Simulation summary

Within DFT-r2SCAN, KNO₂ [Imm2] is found to have a density of 1.92 g/cm³, an energy above competing phases of 17 meV/atom and a cohesive energy of 3.81 eV/atom. When KNO2 (phase not stated) is measured, the density is 1915 kg/m³ (298 K). LuCI [C2/m] was studied in r2SCAN+rVV10, where its least plasma energy over polarisations equals 0.74 eV, its share of sunlight that a flat surface absorbs equals 61 %, its plasmonic quality −ε1/ε2 at 633 nm equals 0.00, its reflectance at 633 nm equals 34 %, its contrast of the reflectance between polarisations at 633 nm equals 63 points and its transmittance of daylight through a film 10 nm thick equals 87 %. BeWN₂ [P6₃mc] was studied in DD-r2SCANH with spin-orbit coupling, where its excess of the least direct gap over the band gap by DD-r2SCANH equals 0.11 eV. Within DFT-r2SCAN, Ca2InTa3O10 [P4/mmm] (remark: or more) is found to have an electron mass in the heaviest direction of 50 mₑ and a hole mass in the heaviest direction of 50 mₑ. CuCd₂AlTe₄ [I4̄2m] was studied in DFT-r2SCAN, where its electronic permittivity by r2SCAN equals 8.04. In₂TeS [R3̄m] was studied in DFT-r2SCAN, where its formation energy equals -0.4 eV/atom. Within DFT-r2SCAN, Ba₂AuH₂ [I4/mmm] is found to have a formation energy of -0.6 eV/atom. Within DFT-HSE06, Ba₃SrTa₂O₉ [P6₃/m] is found to have a theoretical band gap of 5.7 eV. Within r2SCAN+rVV10, Hf₄CN₂S₂ [P3̄m1] is found to have a net magnetic moment of 0.0 μB/atom. LuAuS2 [R-3m] was studied in DFT-HSE06, where its theoretical band gap equals 2.6 eV. AgI₂Cl [Cm] was studied in r2SCAN+rVV10, where its net magnetic moment equals 0.0 μB/atom. Within DFT-r2SCAN, SrGa₂GeO₆ [C2/m] is found to have a formation energy of -2.3 eV/atom. Within DFT-HSE06, HBO2 [Cc] is found to have a theoretical least direct gap of 9.53 eV. Within DFT-r2SCAN, Th₂Tc₃Al [P6₃/mmc] is found to have a volume of 20 Å³/atom. Within r2SCAN+rVV10, Ca(OCN)2 [C2/m] is found to have a lowest optical vibration of 120 cm⁻¹, a highest vibration at Γ, with the longitudinal shift of 2365 cm⁻¹ and a total width of the hyperbolic ranges of 339 cm⁻¹. Within DFT-r2SCAN, Mg2ZnPN [P4/mmm] is found to have a mean electron effective mass of 0.19 m_e. Li₄Ta₂O₅ [Pmma] was studied in DFT-HSE06, where its theoretical least direct gap equals 1.72 eV. Within DFT-PBEsol, SbSe2 [P-3m1] is found to have a net magnetic moment of 0.0 μB/atom. Sc₃Be₈Si₂P₆ [P3̄m1] was studied in DFT-r2SCAN, where its phonon-limited resistivity at 300 K along the best direction in r2SCAN equals 31.34 μΩ cm, its ratio of the highest to the lowest resistivity by direction in r2SCAN equals 1.18, its phonon-limited resistivity at 77 K by Ziman's formula in r2SCAN equals 2.71 μΩ cm, its rise of the phonon-limited resistivity with temperature at 300 K equals 0.446 % per K, its Drude lifetime of the electrons at 300 K in r2SCAN equals 18.0 fs and its plasma energy in r2SCAN equals 2.87 eV. Tl2TiO3 [Pnma] was studied in r2SCAN+rVV10, where its net magnetic moment equals 0.0 μB/atom. ErMgGa3 [Imma] was studied in DFT-r2SCAN, where its formation energy equals -0.5 eV/atom. Within r2SCAN+rVV10, LiTaO₂F₂ [I4̄m2] is found to have a theoretical band gap of 3.0 eV. Within DFT-HSE06, Zn2P2S6 [C2/m] is found to have a theoretical band gap of 3.1 eV. As measured, Zn2P2S6 (C2/m) has a band gap of 3.5 eV. Within DFT-r2SCAN, PrPdSb [P63mc] is found to have a formation energy of -1.2 eV/atom. Within DFT-r2SCAN, NaLi₂Sb [Fm3̄m] is found to have a volume of 20 Å³/atom. anti-CdI2-type Ti₂O [P3̄m1] was studied in r2SCAN+rVV10, from the optical spectrum, where its plasma energy of the free electrons equals 3.83 eV. Within r2SCAN+rVV10, LiBi₂InTe₄ [R3̄m] (remark: without LO-TO splitting) is found to have a highest zone-center phonon frequency of 204 cm-1. Within a calculation of effective masses (r2SCAN on HSE06+D3's structure, without spin-orbit coupling), CuSi₂P₃ [Cc] is found to have a mean hole mass of 0.59 mₑ, a density-of-states mass of the electrons of 0.70 mₑ, an electron mass in the lightest direction of 0.18 mₑ, an electron mass in the heaviest direction of 3.69 mₑ, an electrons' distance to the next band at their edge of 0.76 eV and a density-of-states mass of the holes of 1.19 mₑ. Within r2SCAN, from the optical spectrum, LuScPtAu [F4̄3m] is found to have a plasma energy of the free electrons of 6.25 eV. BaBiO₂Cl [Cmcm] was studied in r2SCAN, of the electrons alone, at long wavelengths, where its refractive index equals 1.966 and its birefringence equals 0.168. LiZnI₅ [P1] was studied in DFT-r2SCAN, where its electronic permittivity by r2SCAN equals 4.33. Within r2SCAN+rVV10, NaB5C [Pnma] is found to have a net magnetic moment of 0.0 μB/atom.